Simulation summary

formula & space group & case & functional & remark & result & measured \\
\hline
TaCuGe(001) surface & Pnma & film 14.7 angstroms in thickness & PBEsol & - & surface energy γ 2.2 J/m² & - \\
B1 SrS & - & - & PBEsol & - & Poisson's ratio from the Hill-averaged bulk and shear moduli 0.233; longitudinal acoustic velocity (polycrystalline average) 5.160 km s⁻¹; isotropic aggregate V$_S$ 3.044 km s⁻¹; Debye temperature Θ$_D$ from the average sound velocity 336.4 K & - \\
Au$_4$AgZn$_2$Al & R-3m & Au$_{\mathrm{Ag}}$[0] defect, vs. pure elements, 32 atoms/cell & PET-OMat-S (machine-learned potential) & - & ΔE$_f$ 0.1 eV & - \\
BaIr$_2$In$_5$(100) surface & Immm & film 10.9 angstroms in thickness & LDA & - & calculated electronic band gap 0.0 eV & - \\
BaTlSb(11-20) surface & P6$_3$mc & film 9.7 angstroms in thickness & r2SCAN+SOC & doubtful: it includes the strain energy of another functional's geometry & surface energy γ 0.4 J/m² & - \\
InSn3Bi & P21/m & (010) surface, 6.0 Å film & LDA & - & E$_{vac}$ − E$_F$ 4.1 eV & - \\
Cs$_4$RbCuSb$_2$ & R-3m & - & TPSS & doubtful: it includes the strain energy of another functional's geometry & ΔE$_{mix}$ vs. R-3m Cs$_5$CuSb$_2$ and R-3m Rb$_5$CuSb$_2$ 13.34 meV per atom & - \\
Zr4C2O & P-1 & N substituting for C, 1 in 10 & r2SCAN & - & lattice parameter a 3.269 Å; b-axis lattice constant 5.683 Å; lattice parameter c 6.345 Å; ⟨d$_{NN}$⟩ (dopant site, 6-fold coordination) 2.283 Å; ΔV$_{atom}$/V$_{atom}$ -0.582 % & - \\
HfTi$_2$Al$_4$(101) surface & I4/mmm & film 8.3 angstroms in thickness & PET-OMAD-S (machine-learned potential) & - & surface energy γ 1.8 J/m² & - \\
SmTlSe$_2$(11-20) surface & R-3m & film 4.2 angstroms in thickness & CHGNet 0.3.0 (machine-learned potential) & - & surface energy γ 0.3 J/m² & - \\
Y$_2$PbTe$_4$ & P-1 & V$_{\mathrm{Te}}$[0] defect (4-fold site), vs. pure elements, 35 atoms/cell & LDA & doubtful: it includes the strain energy of another functional's geometry & ΔE$_f$ 3.3 eV & - \\
Ga$_2$Al$_3$N$_5$ & C2/m & - & HSEsol & - & calculated electronic band gap 3.8 eV & Al0.6Ga0.4N (alloy, wurtzite, P63mc): band gap = 4.72 eV (film, 295 K, optical transmission) \\
HfWS$_4$ & P2$_1$ & - & PBEsol & - & separation of the closest pair of atoms 2.391 Å & - \\
Sr2Au4Ge3As & C222 & Pb substituting for Ge (4-fold site), 1 in 9 & HSE06 & - & average DOS within approximately ±0.4 eV of the Fermi level 0.320 states/eV per atom & - \\
Hf$_2$ZrPt$_3$Al$_3$ & Amm2 & - & PBEsol+SOC & - & bulk modulus K 173 GPa & - \\
Sc$_4$GaAlN$_2$(11-20) surface & P-6m2 & film 6.4 angstroms in thickness & HSE06 & doubtful: it includes the strain energy of another functional's geometry & surface energy γ 1.5 J/m² & - \\
Ba3CaRu2O9 & P63/mmc & - & HSE06 & not the ground state & calculated maximum gap around the Fermi energy 1.726 eV; calculated E$_{gap}$ (HOMO-LUMO) 1.726 eV & - \\
BaScIrO$_6$(11-20) surface & P312 & film 5.3 angstroms in thickness & r2SCAN & - & magnetic moment 0.0 μ_B/atom & - \\
CaAu$_2$Al(11-20) surface & R-3m & film 6.7 angstroms in thickness & r2SCAN+D3(BJ)-ATM & - & surface energy γ 1.1 J/m² & - \\
Rb2Tl3AgO2S & Pmm2 & - & r2SCAN & doubtful: the gap is so narrow that the bands may be inverted & effective mass of electrons 0.55 m0 & - \\
CsYSnCl$_6$ & P312 & Se$_{\mathrm{Cl}}$ defect, 16.7% Se doping & optB86b-vdW & - & total spin moment per cell 0.955 μ_B; maximum site-projected spin moment 0.279 μ_B & - \\
VRhSb & F-43m & Sb$_{\mathrm{Rh}}$[0] defect, vs. pure elements, 24 atoms/cell & AM05 & doubtful: it includes the strain energy of another functional's geometry & ΔE$_f$ 4.6 eV & - \\
EuCl2 & Pnma & - & PBEsol & - & maximum site-projected spin moment 6.881 μ_B & - \\
Hf$_4$InN$_3$ & P6$_3$/mmc & In$_{\mathrm{Hf}}$[0] defect (6-fold site), 48 atoms per supercell & PBEsol & - & average DOS within approximately ±0.4 eV of the Fermi level 0.238 states/eV per atom & - \\